In3Ga2Al2As7 in I-4m2 by HSE06 → V/N 25.2 Å³/atom
KI₂ in C2/m, #12 by PBEsol → V/N 51.5 Å³/atom
Ag₅Ge in C2/m, #12 by HSE06 → V/N 17.7 Å³/atom
TiRu in P4/mmm, #123 by PBEsol → V/N 14.1 Å³/atom [measured: TiRu (Pm-3m): volume 14.42 Å³/atom (diffraction)]
fcc silver, -0.8% axial strain in the [111] direction by PBEsol → V/N 16.6 Å³/atom [measured: unstrained Ag (Fm-3m): volume 17.06 Å³/atom (diffraction)]
In7AlP8 in R3m by PBEsol → V/N 24.7 Å³/atom
ordered Si₀.₅Ge₀.₃Sn₀.₂ in R3m, #160, at a pressure of 1 GPa by r2SCAN → V/N 23.3 Å³/atom
Y₂ZrScSn₄ in Cm, #8 by HSE03 → V/N 25.3 Å³/atom
Ba₂SrCaCu in P4/mmm, #123 by r2SCAN → V/N 48.3 Å³/atom
Ga2PSb in Cm by r2SCAN → V/N 24.2 Å³/atom
NbMoSi₂C₄ in P3m1, #156, at a pressure of 4 GPa by PBEsol → V/N 11.6 Å³/atom
CuIrS₂ in R-3m, #166 by HSE06 → V/N 18.5 Å³/atom
NbMo₇ in P4/mmm, #123 by AM05 → V/N 15.5 Å³/atom
Ti₂TaGe in Fm-3m, #225 by LAK → V/N 16.6 Å³/atom
AlSc₂Hf in P4/mmm, #123 by HSE06 → V/N 21.5 Å³/atom
La₂BiSb in P4/mmm, #123 by r2SCAN+rVV10 → V/N 35.6 Å³/atom
CuZrGe in I4/mmm, #139 by r2SCAN → V/N 16.3 Å³/atom
BaSb2O6 in C2/m by MACE-MPA-0+D3(BJ) (machine-learned potential) → V/N 16.4 Å³/atom [measured: BaSb2O6 (P-31m): volume 15.59 Å³/atom (294 K, diffraction)]
Nb₂VMo in F-43m, #216 by MS-PBEl → V/N 16.0 Å³/atom
V₂MnFeRu₄ in I4/mmm, #139 by r2SCAN → V/N 13.3 Å³/atom
potassium fluoride in Fm-3m, #225, +0.8% biaxial strain parallel to (111) by SCAN → V/N 18.7 Å³/atom [measured: unstrained KF (Fm-3m): volume 19.11 Å³/atom (diffraction)]
AgHg₂GaSe₃S in Cm, #8 by HSE06 → V/N 26.4 Å³/atom
YPb₂ in Cmcm, #63, -1.5% biaxial strain parallel to (100) by HSE06 → V/N 27.9 Å³/atom [measured: unstrained YPb2 (Cmcm): volume 27.77 Å³/atom (diffraction)]
delafossite PdCoO₂ in R-3m, #166, +1.2% biaxial strain parallel to (0001) by LDA → V/N 10.0 Å³/atom
WPd₃ in P6₃/mmc, #194 by HSEsol → V/N 14.4 Å³/atom
ordered PbS₀.₂₅Se₀.₂₅Te₀.₅ in R3m, #160 by MACE-MPA-0 (machine-learned potential) → V/N 32.0 Å³/atom
ordered Cd₀.₅Hg₀.₂₅Zn₀.₂₅Se in Cm, #8, +1.6% biaxial strain parallel to (001) by LDA → V/N 26.4 Å³/atom
Re3S5Se in P3m1 by HSE06+D3(BJ) → V/N 17.1 Å³/atom
MoSnO₄ in P2₁3, #198 by PBEsol → V/N 16.0 Å³/atom
ordered Cs₀.₅Rb₀.₅Cu₂VS₄ in Pm, #6 by r2SCAN → V/N 23.6 Å³/atom
SrMgAgSn₂ in I-4m2, #119 by WC → V/N 26.0 Å³/atom
Cu2CdSnS2Te2 in C2 by MACE-MPA-0 (machine-learned potential) → V/N 26.1 Å³/atom